First-principles data

Within DFT (PBEsol), RbCuTiN2 (P-4m2) (+3% uniaxial strain along [100]) is found to have an average volume per atom of 16.6 Å³/atom. ordered Sn0.25Ge0.75Se (C2/m, #12) ((001)-plane biaxial strain: -0.5%) was studied in WC, where its average volume per atom equals 23.3 Å³/atom. Measurements on unstrained CdS (F-43m) find a volume of 24.81 Å³/atom (diffraction). Within Stillinger-Weber (force field), zinc blende cadmium sulphide (F-43m, #216) ((111)-plane biaxial strain: +3%) is found to have an average volume per atom of 26.0 Å³/atom. When HoN (Fm-3m) is measured, the volume is 14.44 Å³/atom (diffraction). NaCl-type holmium nitride was studied in r2SCAN+rVV10, where its average volume per atom equals 14.2 Å³/atom. MnCo3 (P4/mmm, #123) ((001)-plane biaxial strain: -2%) was studied in MEAM (force field), where its average volume per atom equals 11.2 Å³/atom. Within DFT (PBE), YInN2 (P4/mmm, #123) is found to have an average volume per atom of 14.0 Å³/atom. In experiments on NaF (Fm-3m), the volume is 12.44 Å³/atom (303 K, diffraction). Within DFT (PBE), rock-salt NaF (Fm-3m) is found to have an average volume per atom of 12.9 Å³/atom. TaAl (P4/mmm) (+2% uniaxial strain along [001]) was studied in revPBE, where its average volume per atom equals 17.1 Å³/atom. Within MACE-MPA-0 (machine-learned potential), LiZr2NiIn (Cmmm, #65) ((001)-plane biaxial strain: -1%) is found to have an average volume per atom of 18.6 Å³/atom. In experiments on unstrained K2MgH4 (I4/mmm), the volume is 15.82 Å³/atom (diffraction). Within DFT (PBEsol), K2MgH4 (I4/mmm, #139) ((001)-plane biaxial strain: +2.4%) is found to have an average volume per atom of 15.8 Å³/atom. Within MACE-MPA-0 (machine-learned potential), InGa2AlO6 (Cm, #8) ((001)-plane biaxial strain: +1%) is found to have an average volume per atom of 11.7 Å³/atom. When LiPd2Sn (Fm-3m) is measured, the volume is 15.36 Å³/atom (diffraction). Within DFT (PBE), LiPd2Sn (Fm-3m, #225) is found to have an average volume per atom of 16.0 Å³/atom.